{"formula": "Ta2TiC3", "sg": "I4/mmm", "xc": "DFT-PBEsol", "ρ_ab (phonon-limited, 300 K) [μΩ·cm]": 14.74, "c-axis ρ_e-ph at 300 K [μΩ·cm]": 14.13, "electron-phonon coupling parameter": 0.546, "mean free path l_e of conduction electrons at 300 K [nm]": 6.100}
{"formula": "hcp zinc", "sg": "P6_3/mmc", "xc": "DFT-PBEsol", "ρ_ab (phonon-limited, 300 K) [μΩ·cm]": 5.205, "c-axis ρ_e-ph at 300 K [μΩ·cm]": 4.895, "electron-phonon coupling parameter": 0.346, "mean free path l_e of conduction electrons at 300 K [nm]": 20.09, "lab value": "resistivity 5.9 μΩ cm (hexagonal, single crystal, in the basal plane, 298 K), resistivity 6.1 μΩ cm (single crystal, along c), electron–phonon coupling constant 0.38 (by McMillan's formula, from Tc and Debye temperature, mu* = 0.1)"}
{"formula": "B32 lithium aluminide", "case": "-1.5% uniaxial strain along [111]", "xc": "DFT-PBEsol", "ρ_ab (phonon-limited, 300 K) [μΩ·cm]": 30.51, "c-axis ρ_e-ph at 300 K [μΩ·cm]": 38.05, "electron-phonon coupling parameter": 0.274, "mean free path l_e of conduction electrons at 300 K [nm]": 13.20, "lab value": "unstrained LiAl (Fd-3m): resistivity 27 μΩ cm (295 K); unstrained LiAl (NaTl type, Fd-3m): resistivity 10 μΩ cm (approximate value)"}
{"formula": "Cu2RhAg", "sg": "P3m1", "case": "on the lattice of Ru2RhAg", "xc": "DFT-PBEsol", "ρ_ab (phonon-limited, 300 K) [μΩ·cm]": 11.02, "c-axis ρ_e-ph at 300 K [μΩ·cm]": 17.66, "electron-phonon coupling parameter": 0.383, "mean free path l_e of conduction electrons at 300 K [nm]": 8.663}
{"formula": "OsO2", "sg": "P42/mnm", "xc": "DFT-r2SCAN", "ρ_ab (phonon-limited, 300 K) [μΩ·cm]": 17.61, "c-axis ρ_e-ph at 300 K [μΩ·cm]": 23.41, "electron-phonon coupling parameter": 0.320, "mean free path l_e of conduction electrons at 300 K [nm]": 10.58, "lab value": "resistivity 16 μΩ cm (single crystal, 295 K)"}
{"formula": "kotulskite (palladium monotelluride)", "case": "-1.5% biaxial strain in the (0001) plane", "xc": "DFT-PBEsol", "ρ_ab (phonon-limited, 300 K) [μΩ·cm]": 27.60, "c-axis ρ_e-ph at 300 K [μΩ·cm]": 17.10, "electron-phonon coupling parameter": 0.641, "mean free path l_e of conduction electrons at 300 K [nm]": 5.522, "lab value": "unstrained PdTe (NiAs-type hexagonal, P63/mmc): resistivity 61.7 μΩ cm (single crystal, 300 K, four-probe resistivity); unstrained PdTe (P63/mmc): electron–phonon coupling constant 0.7 (polycrystal, by McMillan's formula, McMillan formula from Tc and a Debye temperature of 200 K)"}
{"formula": "HfZr2CN2", "sg": "P3m1", "xc": "DFT-r2SCAN", "ρ_ab (phonon-limited, 300 K) [μΩ·cm]": 15.78, "c-axis ρ_e-ph at 300 K [μΩ·cm]": 16.17, "electron-phonon coupling parameter": 0.652, "mean free path l_e of conduction electrons at 300 K [nm]": 6.013}
{"formula": "HfWTiC3", "sg": "P3m1", "case": "on the lattice of HfWVC3", "xc": "DFT-PBEsol", "ρ_ab (phonon-limited, 300 K) [μΩ·cm]": 52.17, "c-axis ρ_e-ph at 300 K [μΩ·cm]": 41.70, "electron-phonon coupling parameter": 0.951, "mean free path l_e of conduction electrons at 300 K [nm]": 4.193}
{"formula": "epsilon-hafnium dihydride", "sg": "I4/mmm", "case": "-0.8% biaxial strain in the (001) plane", "xc": "DFT-PBEsol", "ρ_ab (phonon-limited, 300 K) [μΩ·cm]": 13.36, "c-axis ρ_e-ph at 300 K [μΩ·cm]": 13.02, "electron-phonon coupling parameter": 0.219, "mean free path l_e of conduction electrons at 300 K [nm]": 14.96}
{"formula": "tantalum diantimonide", "sg": "I4/mcm", "xc": "DFT-PBEsol", "ρ_ab (phonon-limited, 300 K) [μΩ·cm]": 40.71, "c-axis ρ_e-ph at 300 K [μΩ·cm]": 27.98, "electron-phonon coupling parameter": 0.555, "mean free path l_e of conduction electrons at 300 K [nm]": 4.345}
{"formula": "211 MAX phase Nb2AlC", "xc": "DFT-r2SCAN", "ρ_ab (phonon-limited, 300 K) [μΩ·cm]": 11.85, "c-axis ρ_e-ph at 300 K [μΩ·cm]": 60.19, "electron-phonon coupling parameter": 0.346, "mean free path l_e of conduction electrons at 300 K [nm]": 8.996, "lab value": "resistivity 29 μΩ cm (300 K), resistivity 29.4 μΩ cm (ceramic)"}
{"formula": "lanthanum hexaboride", "sg": "Pm-3m", "case": "+2% uniaxial strain along [001]", "xc": "DFT-PBEsol", "ρ_ab (phonon-limited, 300 K) [μΩ·cm]": 7.749, "c-axis ρ_e-ph at 300 K [μΩ·cm]": 7.817, "electron-phonon coupling parameter": 0.229, "mean free path l_e of conduction electrons at 300 K [nm]": 21.61, "lab value": "unstrained LaB6 (CaB6 type, Pm-3m): resistivity 15 μΩ cm; unstrained LaB6 (Pm-3m): electron–phonon coupling constant 0.33 (by McMillan's formula, from superconducting transition temperature); unstrained LaB6 (simple cubic, CsCl-type, Pm-3m): resistivity 15 μΩ cm (293 K)"}
{"formula": "ZrTiN", "sg": "P4/nmm", "xc": "DFT-PBEsol", "ρ_ab (phonon-limited, 300 K) [μΩ·cm]": 44.63, "c-axis ρ_e-ph at 300 K [μΩ·cm]": 53.72, "electron-phonon coupling parameter": 0.962, "mean free path l_e of conduction electrons at 300 K [nm]": 2.131}
{"formula": "hcp Mg", "sg": "P63/mmc", "xc": "DFT-r2SCAN", "ρ_ab (phonon-limited, 300 K) [μΩ·cm]": 4.469, "c-axis ρ_e-ph at 300 K [μΩ·cm]": 3.690, "electron-phonon coupling parameter": 0.232, "mean free path l_e of conduction electrons at 300 K [nm]": 26.94, "lab value": "resistivity 4.5 μΩ cm (hexagonal, single crystal, in the basal plane, 298 K), resistivity 3.94 μΩ cm (single crystal, along c, 300 K), electron–phonon coupling constant 0.35 (empirical, from tunnelling, Tc and specific heat)"}
{"formula": "AuIn2", "sg": "Fm-3m", "case": "+1% uniaxial strain along [001], other dimensions held", "xc": "DFT-r2SCAN", "ρ_ab (phonon-limited, 300 K) [μΩ·cm]": 8.333, "c-axis ρ_e-ph at 300 K [μΩ·cm]": 8.149, "electron-phonon coupling parameter": 0.426, "mean free path l_e of conduction electrons at 300 K [nm]": 14.47, "lab value": "unstrained AuIn2 (Fm-3m): resistivity 8 μΩ cm (295 K, quoted from Jan et al.), resistivity 6.3 μΩ cm (273 K)"}
{"formula": "vanadium", "sg": "Im-3m", "case": "-0.5% biaxial strain in the (001) plane", "xc": "DFT-PBEsol", "ρ_ab (phonon-limited, 300 K) [μΩ·cm]": 23.40, "c-axis ρ_e-ph at 300 K [μΩ·cm]": 23.64, "mean free path l_e of conduction electrons at 300 K [nm]": 1.636, "lab value": "unstrained V (Im-3m): resistivity 19.9 μΩ cm (293 K); unstrained V (bcc, Im-3m): resistivity 20 μΩ cm (300 K)"}